Calculated properties

DFT-LDA run on ordered TiSi0.5Ge1.5 in Amm2, fixed Mo2SiGe3 cell finished: density of states within about 0.2 eV of the Fermi level = 0.830 states/eV per atom
MACE-MPA-0 (machine-learned potential) run on CuAl2-type iron digermanide, at a pressure of 6 GPa finished: volume = 13.9 Å³ per atom
WC run on MgCdNb2S7 (magnesium cadmium niobium sulfide) in C2 (remark: doubtful: the gap is so narrow that the bands may be inverted) finished: hole mass (harmonic mean over directions) = 0.500 m_e
DFT (PBEsol) run on TaTlLiKSe4 in I222 (remark: without LO-TO splitting) finished: top optical phonon = 294 cm⁻¹
DFT (r2SCAN) run on Sr3Sc2O7 (strontium scandium oxide) in I4/mmm finished: energy of formation = -3.00 eV per atom
PET-OMat-S (machine-learned potential) run on Zn-Hg-Cu compound ZnHg2Cu3 in P-3m1 finished: energy of formation = 0.13 eV per atom
DFT (r2SCAN) run on BeSn2ZnTe4 (beryllium tin zinc telluride) in C2/m finished: density of states within about 0.2 eV of the Fermi level = 0.222 states/eV per atom
SevenNet-l3i5 (machine-learned potential) run on Gd2B in R-3m finished: volume = 25.2 Å³ per atom
PET-OMat-S (machine-learned potential) run on SrPdZn in P-6m2 finished: energy of formation = -0.55 eV per atom
r²SCAN+SOC run on ordered Rb0.5Li0.5Br in Immm, ε_[100] = +0.75%, uniaxial finished: volume = 31.6 Å³ per atom [measured: unstrained Rb0.5Li0.5Br (Cmcm): volume = 31.56 Å³/atom (diffraction)]
evGW0@r²SCAN run on Ga4Cu2As2Se3S in C2 finished: theoretical band gap = 0.63 eV
PBEsol+DMFT run on Ru-Ag compound Ru2Ag in P-6m2 finished: largest lasting moment of a d shell in the paramagnet = 0.529 μB, largest instantaneous moment of a d shell = 1.661 μB, mass enhancement of the quasiparticles = 1.428
DFT (PBEsol) run on Ba-Mg-Ag-Zn compound BaMgAg2Zn in Imm2 (remark: without LO-TO splitting) finished: top optical phonon = 211 cm⁻¹
DFT (PBEsol) run on Ga3InP3Sb in Amm2 finished: lowest optical phonon at the zone centre (negative if imaginary) = 49.01 cm⁻¹
DFT (r2SCAN) run on BaHSBr in P63mc finished: lowest optical phonon at the zone centre (negative if imaginary) = 38.98 cm⁻¹, mean electronic relative permittivity = 3.086, long-wavelength refractive index (mean over directions) = 1.757, birefringence (extraordinary less ordinary index) = -0.072
LAK run on BeBaSbH in P3m1 finished: energy of formation = -0.66 eV per atom
MACE-MPA-0+D3(BJ) (machine-learned potential) run on AgBO2 in C2/c finished: volume = 12.4 Å³ per atom
DFT (PBEsol) run on RbLaO2 (rubidium lanthanum oxide) in R-3m finished: volume = 19.3 Å³ per atom [measured: volume = 19.82 Å³/atom (diffraction)]
r²SCAN+rVV10 run on MnHgSeTe in P3m1 (remark: not the ground state) finished: net moment = 1.25 μB per atom
r²SCAN+D3(BJ) run on BiSbTe5 in Cm (remark: doubtful) finished: mean electronic relative permittivity = 17.83, long-wavelength refractive index (mean over directions) = 4.222
DFT (PBEsol) run on LaCuO2 (lanthanum copper oxide) in C2/m (remark: doubtful: it relaxed to a cell whose proportions differ from the given one's by over 8%) finished: theoretical band gap = 2.41 eV
DFT (PBEsol) run on Ti-W-Pt-Al compound TiWPtAl3 in Amm2 finished: bulk modulus = 171 GPa
DFT (r2SCAN) run on Zn-Zr compound ZnZr3 in P63/mmc, fixed MgZr3 cell (remark: doubtful: the average over energy may be far from the value at the Fermi level itself, and can even change the other way) finished: density of states within about 0.2 eV of the Fermi level = 1.306 states/eV per atom
TPSS run on CaY2P in R-3m finished: density of states within about 0.2 eV of the Fermi level = 1.038 states/eV per atom, mean Fermi velocity = 2.159 10⁵ m/s
hybrid DFT (HSE06) run on Al2Ga3AsSb4 in Imm2, ε_[010] = -0.75%, uniaxial (remark: without LO-TO splitting) finished: top optical phonon = 352 cm⁻¹
DFT (PBEsol) run on Ca2Cs2Br5Cl in Amm2 finished: mean electron mass = 0.33 electron masses
hybrid DFT (HSE06) run on Ga3AsN2 in Cmc21 finished: theoretical smallest direct gap = 2.324 eV
DFT (PBEsol) run on Ni-Bi compound Ni2Bi in Fd-3m finished: volume = 15.2 Å³ per atom
mBEEF run on Au-Ag compound AuAg4 in I4/m finished: volume = 17.3 Å³ per atom
r²SCAN+rVV10 run on PoGa2S4 in I4/m, +3.6% biaxial strain parallel to (001), zero out-of-plane strain finished: energy relative to the unstrained cell = 8.621 meV/atom, mean in-plane stress, positive in tension = 1.449 GPa
DFT (PBEsol) run on Pd2NiGe4 in R-3m (remark: without LO-TO splitting) finished: top optical phonon = 286 cm⁻¹
revTPSS run on Al6P3AsSb2 in P3m1, ε_[0001] = +1%, uniaxial finished: energy relative to the unstrained cell = 0.956 meV/atom, uniaxial stress, positive in tension = 1.317 GPa